{"formula": "trigonal CdZnSSe", "sg": "P3m1, #156", "case": "ε_[0001] = -0.8%, uniaxial", "experiment": "Cd0.5Zn0.5S0.5Se0.5 (wurtzite, P63mc): band gap 2.43 eV (film, 300 K, optical transmission)", "xc": "WC", "theoretical smallest direct gap [eV]": 0.589}
{"formula": "TaMoS3Se", "sg": "P3m1", "xc": "SevenNet-l3i5 (machine-learned potential)", "remark": "doubtful: it includes the strain energy of another functional's geometry", "formation energy [eV per atom]": -0.88}
{"formula": "orthorhombic AuGa", "sg": "Cmmm, #65", "xc": "LDA", "density of states within about 0.2 eV of the Fermi level [states/eV per atom]": 0.299}
{"formula": "monoclinic cobalt monogermanide", "case": "(001) biaxial strain, ε = +4.5%", "xc": "PET-MAD-S 1.6 (machine-learned potential)", "volume [Å³ per atom]": 13.8}
{"formula": "trigonal HfMo2ReS8", "sg": "P3m1, #156", "case": "under uniaxial strain of -4.5% in the [0001] direction, other dimensions fixed", "xc": "LDA", "density of states within about 0.4 eV of the Fermi level [states/eV per atom]": 0.292, "largest spin moment on one atom [μB]": 0.062}
{"formula": "monoclinic Ni2Cu5", "sg": "C2/m, #12", "case": "(001) biaxial strain, ε = +1.2%", "xc": "CHGNet 0.3.0 (machine-learned potential)", "energy relative to the unstrained cell [meV/atom]": 1.315, "mean in-plane stress, positive in tension [GPa]": 1.534}
{"formula": "gamma-Zn3P2O8", "sg": "P21/c, #14", "case": "under uniaxial strain of +2% in the [010] direction, other dimensions fixed", "xc": "GGA-PBEsol", "remark": "doubtful", "hole mass (harmonic mean over directions) [m_e]": 2.323}
{"formula": "Y3AlO6", "sg": "Cm", "xc": "GGA-PBEsol", "hole mass (harmonic mean over directions) [m_e]": 2.792}
{"formula": "tetragonal HZO", "sg": "P-4m2, #115", "xc": "HSE", "theoretical smallest direct gap [eV]": 5.983}
{"formula": "trigonal MoNbS2Se2", "sg": "P3m1, #156", "case": "lattice fixed to that of MoReS2Se2", "xc": "LDA", "density of states within about 0.2 eV of the Fermi level [states/eV per atom]": 0.506}
{"formula": "trigonal Ga3AlAs2P2", "sg": "P3m1, #156", "xc": "GGA-PBE", "theoretical smallest direct gap [eV]": 0.785}
{"formula": "orthorhombic Lu3V2Si3", "sg": "Cmcm, #63", "xc": "GGA-PBE", "volume [Å³ per atom]": 18.8}
{"formula": "α-quartz SiO2", "sg": "P3221", "experiment": "band gap 9.0 eV (quartz, approximate)", "xc": "RPBE", "theoretical band gap [eV]": 5.95}
{"formula": "BaSrZrTiO6", "sg": "Pmm2", "case": "-2.4% uniaxial strain along [001], other dimensions held", "xc": "HSE", "theoretical band gap [eV]": 3.82}
{"formula": "hexagonal AlBNAs", "sg": "P-6m2, #187", "xc": "PET-MAD-S 1.6+D3(BJ) (machine-learned potential)", "remark": "doubtful: it relaxed to a cell whose proportions differ from the given one's by over 8%", "shear modulus (Hill average) [GPa]": 42.37, "Young's modulus (Hill average) [GPa]": 106.8, "elastic constant C11 [GPa]": 415.3, "elastic constant C12 [GPa]": 153.0, "elastic constant C13 [GPa]": -7.14, "elastic constant C33 [GPa]": 26.34}
{"formula": "trigonal ScYAlN3", "sg": "P3m1, #156", "xc": "PET-MAD-S 1.6 (machine-learned potential)", "elastic constant C44 [GPa]": 129.4}